First-principles data

- Ni2Au3CuSn6 (P-3m1), neutral Au-on-Sn antisite (site 3 of 3), 36-atom cell: r2SCAN density of states within about 0.4 eV of the Fermi level 0.380 states/eV per atom
- NiAg3In6 (P3m1), neutral Ag-site vacancy (site 3 of 3), 30-atom cell: r2SCAN density of states within about 0.4 eV of the Fermi level 0.340 states/eV per atom
- BaCaIrGa (R3m): r2SCAN lattice constant a 4.321 Å, lattice constant c 24.31 Å
- BaRu2BP (I4mm), (100) face, 6.0 Å film: PBEsol calculated band gap 0.00 eV
- MgLa2HfO6 (R-3), (11-20) face, 5.7 Å film: BEEF-vdW electron affinity 2.54 eV
- Zr6NbRh5 (Immm), (001) face, 6.9 Å film: HISS density of states within about 0.2 eV of the Fermi level 0.618 states/eV per atom
- MgTiZn2, slab cut parallel to the (110) plane, about 9 Å thick, with Ag for the outermost Mg: r2SCAN (remark: doubtful) calculated band gap 0.00 eV
- nickel(II) selenite (Pnma), (100) face, 11.7 Å film: r²SCAN+rVV10 (remark: not the ground state; doubtful: it includes the strain energy of another functional's geometry) surface energy 0.88 J/m²
- Y4Cu3AgSe8 (P3m1): PBEsol volume 23.0 Å³ per atom
- LaZn2In, slab cut parallel to the (001) plane, about 8 Å thick (on the ordered crystal's own axes), with Al for the outermost In: PBEsol mean distance to the nearest neighbour 2.735 Å, height between the outermost atoms 4.663 Å, distance from a replaced site to the nearest atom of the rest of the film 2.635 Å
- Ca2Pt2GaSn3 (Cm), neutral Ca-on-Pt antisite (next to 3 Ca, 2 Ga and 4 Sn), 32-atom cell: PBEsol density of states within about 0.4 eV of the Fermi level 0.382 states/eV per atom
- wolframite-type MgWO4 (P2/c), Na substituting for Mg, 1 in 4: AM05 (remark: doubtful: it includes the strain energy of another functional's geometry) substitution energy 4.28 eV
- Pb3SeTe2 (Pmmn): r2SCAN formation energy -0.56 eV per atom
- Li2ZnSi (P-3m1), Ga incorporated on the Zn sublattice, 1 in 18: HSE06 (remark: doubtful) substitution energy 0.06 eV
- ScNbRuRh (F-43m), neutral Nb antisite on the Rh site, 32-atom cell: PBEsol density of states within about 0.4 eV of the Fermi level 0.684 states/eV per atom
- HfTaAu (P4/nmm), (100) face, 10.3 Å film: r2SCAN mean distance to the nearest neighbour 2.780 Å, distance between the film's outermost nuclei 8.618 Å, shortest distance between two atoms 2.724 Å
- Fe3PtNi4 (Pmmm), neutral Fe-site vacancy (site 3 of 3), 32-atom cell: r2SCAN density of states within about 0.4 eV of the Fermi level 0.701 states/eV per atom, spin polarisation near the Fermi level -57.08 %, net spin moment of the cell 46.26 μB, largest spin moment on one atom 3.225 μB
- ZnMn3O7 (R-3): r²SCAN+rVV10 (remark: not the ground state) largest spin moment on one atom 2.636 μB
- ZrIrNiAl (F-43m), (110) face, 8.8 Å film: PET-OMat-S (machine-learned potential) surface energy 1.48 J/m²
- YAuSi (Pnma): SevenNet-0 (machine-learned potential) volume 20.2 Å³ per atom [observed: YAuSi (P63mc): volume = 20.03 Å³/atom (diffraction)]
- SrPb2B3P3O15 (C2): HSE06 energy of mixing from PbBPO5 and SrBPO5 in the P3221 structure 0.119 meV/atom
- V2AuS4 (Imm2): PET-OMAD-S (machine-learned potential) bulk modulus 75 GPa
- HfNAt (Pmmn): SCAN+rVV10 hole mass (harmonic mean over directions) 0.280 m_e
- Ta2MoS5Se (Cm): r²SCAN+D3(BJ)-ATM calculated band gap 0.00 eV